{"formula": "LaMg3P3", "sg": "P63/mmc, no. 194", "xc": "HSE06", "calculated least direct gap [eV]": 1.93, "calculated band gap with spin-orbit coupling [eV]": 1.42}
{"formula": "CaMg2MnSe4", "sg": "I4/mmm, no. 139", "xc": "HSE06", "calculated least direct gap [eV]": 2.63}
{"formula": "SnGe2Te3", "sg": "P-3m1, no. 164", "xc": "HSE06", "calculated least direct gap [eV]": 0.31, "calculated band gap with spin-orbit coupling [eV]": 0.09, "calculated least direct gap with spin-orbit coupling [eV]": 0.11}
{"formula": "ZnCrN2", "sg": "I-42d, no. 122", "xc": "HSE06", "calculated least direct gap [eV]": 1.31}
{"formula": "alpha-MoCl3", "xc": "HSE06", "calculated least direct gap [eV]": 3.63}
{"formula": "Ba4N2ClF", "sg": "R-3m, no. 166", "xc": "HSE06", "calculated least direct gap [eV]": 1.87, "calculated band gap with spin-orbit coupling [eV]": 1.86}
{"formula": "NaBaSb", "sg": "P-62m", "xc": "HSE06", "calculated least direct gap [eV]": 1.35, "calculated band gap with spin-orbit coupling [eV]": 1.22, "calculated least direct gap with spin-orbit coupling [eV]": 1.22}
{"formula": "K2NaIrCl6", "sg": "I4/m, no. 87", "xc": "HSE06", "calculated least direct gap [eV]": 3.34, "calculated band gap with spin-orbit coupling [eV]": 3.15, "calculated least direct gap with spin-orbit coupling [eV]": 3.15}
{"formula": "C7H12N2O6", "sg": "P21, no. 4", "xc": "r2SCAN+rVV10", "calculated least direct gap [eV]": 2.81}
{"formula": "NaBa3RhO6", "sg": "R-3c", "xc": "HSE06", "calculated least direct gap [eV]": 1.34}
{"formula": "GaS", "sg": "R-3m, no. 166", "xc": "GW (G0W0@r2SCAN)", "calculated least direct gap [eV]": 2.96, "quasiparticle weight at valence top": 0.78, "quasiparticle weight at conduction bottom": 0.81, "calculated band gap with spin-orbit coupling [eV]": 2.87, "calculated least direct gap with spin-orbit coupling [eV]": 2.96, "experiment": "GaS (3-layer polytype, R-3m): band gap = 2.55 eV (film, room-temperature photoluminescence)"}
{"formula": "Cu2HgSiSe4", "sg": "I-42m", "xc": "HSE06", "calculated least direct gap [eV]": 0.93, "calculated band gap with spin-orbit coupling [eV]": 0.87, "calculated least direct gap with spin-orbit coupling [eV]": 0.87}
{"formula": "AgCd2CoF8", "sg": "Cmmm, no. 65", "xc": "HSE06", "calculated least direct gap [eV]": 0.07}
{"formula": "CrIrF6", "sg": "R-3, no. 148", "xc": "HSE06", "calculated least direct gap [eV]": 3.56, "calculated band gap with spin-orbit coupling [eV]": 3.25}
{"formula": "LiCu3ZrSe4", "sg": "P-43m, no. 215", "xc": "r²SCAN", "calculated least direct gap [eV]": 1.98}
{"formula": "Li4RhGeO6", "sg": "C2, no. 5", "xc": "r²SCAN", "calculated least direct gap [eV]": 0.31}
{"formula": "Bi3AlSe6", "sg": "Cmc21, no. 36", "xc": "HSE06", "calculated least direct gap [eV]": 1.70, "calculated band gap with spin-orbit coupling [eV]": 1.14, "calculated least direct gap with spin-orbit coupling [eV]": 1.23}
{"formula": "Tl2OsBr4F2", "sg": "C2/m, no. 12", "xc": "HSE06", "calculated least direct gap [eV]": 2.06}
{"formula": "BiCuS2", "sg": "Pm, no. 6", "xc": "HSE06", "calculated least direct gap [eV]": 1.42, "calculated band gap with spin-orbit coupling [eV]": 0.95, "calculated least direct gap with spin-orbit coupling [eV]": 1.21, "experiment": "BiCuS2 (Pnma): band gap = 1.65 eV"}
{"formula": "Cs2CdBr2F2", "sg": "I4/mmm", "xc": "HSE06", "calculated least direct gap [eV]": 4.63, "calculated band gap with spin-orbit coupling [eV]": 4.39, "calculated least direct gap with spin-orbit coupling [eV]": 4.43}
{"formula": "SrFe12O19", "sg": "P63/mmc, no. 194", "xc": "HSE06", "calculated least direct gap [eV]": 3.04, "experiment": "smallest direct gap = 1.7 eV"}
{"formula": "Rb2Zn(N3)4", "sg": "Pca21", "xc": "r²SCAN", "calculated least direct gap [eV]": 4.31}
{"formula": "BaLa2CoO5", "sg": "Immm, no. 71", "xc": "HSE06", "calculated least direct gap [eV]": 3.08}
{"formula": "FePa2S6", "sg": "P21/c, no. 14", "xc": "HSE06", "calculated least direct gap [eV]": 1.30, "calculated band gap with spin-orbit coupling [eV]": 1.17}